DFT results

* CdCu2GeTeS3 (space group Cm, no. 8), K incorporated on the Cd sublattice: the study of a defect (r²SCAN, against HSE06's band edges) defect's formation energy in mid-gap, under the growth that favours it 1.39 eV, defect's formation energy in mid-gap on its cheapest site, under the growth that favours it 1.39 eV
* GaZn2CuTe4 (space group I-42m, no. 121): HSE06+D3 computed band gap 1.87 eV
* V3La5O7S6 (space group Pmmn, no. 59): r²SCAN+rVV10 elongation of the equilibrium shape 1.22, flatness of the equilibrium shape 1.03, share of the equilibrium shape on its main form of face 24 %, mean surface energy of the equilibrium shape 1.02 J/m², formation energy of a 5 nm particle -2.712 eV per atom, sphericity of the equilibrium shape 0.95
* Pt2MgGe (space group P63/mmc, no. 194): r2SCAN density 12.15 g/cm³, energy above competing phases 60 meV/atom, cohesive energy 4.88 eV/atom, states at Fermi level 0.38 per eV per atom
* DySCl (space group P21/c, no. 14): HSE06 (remark: 4f levels left out) computed band gap 3.66 eV
* SrPbO3 (space group Pnma): HSE06 computed least direct gap 2.43 eV; vs experimental value: band gap 1.76 eV (optical)
* Ni3Dy2Si5 (space group Ibam, no. 72), (121) surface plane, spin polarization neglected: r2SCAN surface energy 1.65 J/m2
* TlBO3 (space group R-3c, no. 167): r2SCAN density 7.58 g/cm³, energy above competing phases -33 meV/atom, cohesive energy 5.06 eV/atom